formula & space group & system & measured & functional & remark & result \\
\hline
Ba$_{3}$PbSn$_{2}$O$_{9}$ & P-3m1, No. 164 & - & - & HSE06 & - & calculated direct gap E$_{g}$,dir 1.671 eV \\
PtPd$_{3}$Fe$_{4}$ & I4/mmm, No. 139 & spins ferromagnetic & - & PBEsol+SOC & - & magnetic moment per atom 1.61 Bohr magnetons per atom \\
aluminum tetraoxycarbide & Cmc2$_{1}$, No. 36 & +2% biaxial strain in the (001) plane, other dimensions held & - & PBEsol & - & direction-averaged in-plane stress σ$_{ip}$ (positive for tension) 5.951 GPa \\
Bi$_{3}$MnFeSb$_{3}$O$_{14}$ & R-3m, No. 166 & - & - & r2SCAN & not the ground state & ρ$_{calc}$ 7.733 g/cm³; mean nearest-neighbour (NN) spacing 2.034 Å; a 7.463 Å; unit-cell parameter c 17.73 Å; average distance from the Bi site to its 8 nearest neighbors 2.513 Å \\
K2CuCoH6 & P-3m1 & - & - & r2SCAN & - & Hill-averaged shear modulus G$_{H}$ 17.18 GPa; VRH-averaged elastic modulus E 43.47 GPa; elastic constant C$_{11}$ 49.15 GPa; elastic constant C$_{12}$ 15.45 GPa; elastic constant C$_{13}$ 1.94 GPa \\
C32H22CuN8O4S4 & P1 & at 2 GPa & - & PBEsol+D3(BJ) & - & magnetic moment per atom 0.01 Bohr magnetons per atom \\
platinum pernitride & Pa-3, No. 205 & - & - & HSE06 & - & electron effective mass 0.65 m_0 \\
UGeTe & I4/mmm, No. 139 & - & ordered moment = 1.5 μB (for U, 4 K, neutron powder diffraction) & LDA & - & electronic density of states near the Fermi level (within about 0.2 eV) 2.180 states/eV per atom; spin polarisation near the Fermi level 75.03 %; maximum site-projected spin moment 1.470 Bohr magnetons \\
La$_{2}$YIn$_{3}$S$_{6}$ & C2/m, No. 12 & +2.25% biaxial strain in the (010) plane & - & HSE06 & - & average volume per atom 28.8 Å³ per atom \\
MnHgF$_{2}$ & C2/m, No. 12 & +3% biaxial strain in the (001) plane & - & PBEsol & - & longest center-to-vertex distance in the Hg coordination polyhedron 3.499 Å; out-of-plane strain ε$_{⊥}$ for the (001) orientation -4.628 % \\
Fe$_{3}$Sn & P6$_{3}$/mmc, No. 194 & spins parallel & Fe3Sn (P63/mmc): net moment = 1.7 μB/atom (at 2 K, by SQUID magnetometry, on a single crystal) & AM05 & - & magnetic moment per atom 1.65 Bohr magnetons per atom \\
scheelite calcium tungstate & - & - & volume = 13.02 Å³/atom (298 K, diffraction) & PET-OMat-S (machine-learned potential) & - & average volume per atom 13.6 Å³ per atom \\
La4PdO7 & C2/m & -4.5% uniaxial strain along [100] & unstrained La4PdO7 (C2/m): volume = 15.51 Å³/atom (diffraction) & MACE-MPA-0+D3(BJ) (machine-learned potential) & - & average volume per atom 15.4 Å³ per atom \\
Lu2Pt3Pd3 & Pmmm & - & - & LAK & - & average volume per atom 17.6 Å³ per atom \\
Ag$_{2}$CuIn & P3m1, No. 156 & - & - & r2SCAN & doubtful & electronic density of states near the Fermi level (within about 0.2 eV) 0.265 states/eV per atom \\
K$_{4}$AuI$_{2}$Cl & Cmmm, No. 65 & - & - & HSE06 & - & energy difference ΔE with respect to the P-1 ordered configuration 4.081 meV/atom \\
MnPd2Co & I4/mmm & - & - & LDA & - & average volume per atom 12.8 Å³ per atom \\
ZrCr$_{2}$AlC$_{2}$ & P6$_{3}$/mmc, No. 194 & - & - & PET-OMat-S (machine-learned potential) & without LO-TO splitting & highest Γ-point phonon frequency 575 1/cm \\
Co$_{2}$PtNi$_{2}$Al$_{5}$ & I4mm, No. 107 & - & - & MACE-MPA-0 (machine-learned potential) & - & aggregate shear-wave velocity V$_{S}$ 3.022 km s⁻¹; Debye temperature (elastic) 436.0 K \\
ZrSn3S7Te & P3m1 & -1.6% uniaxial strain along [1-100] & - & r2SCAN+rVV10 & - & electronic density of states near the Fermi level (within about 0.4 eV) 0.164 states/eV per atom; energy difference ΔE with respect to the unstrained lattice 2.125 meV/atom; axial stress under uniaxial loading (tensile positive) -1.665 GPa \\
ScGa$_{2}$AlN$_{4}$ & Pm, No. 6 & +6.75% shear strain between [100] and [010] & - & GLLB-SC & doubtful & hole conductivity effective mass (directional harmonic mean) 0.812 m_0 \\
Fe$_{4}$B$_{3}$ & C2/c, No. 15 & +3% shear strain between [001] and [010] & - & LDA & - & magnetic moment per atom 0.95 Bohr magnetons per atom \\
C$_{10}$H$_{10}$Cl$_{2}$CdN$_{6}$O$_{2}$ & P-1, No. 2 & at 2 GPa & - & rVV10 & without LO-TO splitting & highest Γ-point phonon frequency 3404 1/cm \\
SrAg2SeTe & P3m1 & -3% biaxial strain in the (10-10) plane & - & HSE06 & - & calculated direct gap E$_{g}$,dir 1.170 eV; energy difference ΔE with respect to the unstrained lattice 12.19 meV/atom; direction-averaged in-plane stress σ$_{ip}$ (positive for tension) -2.428 GPa \\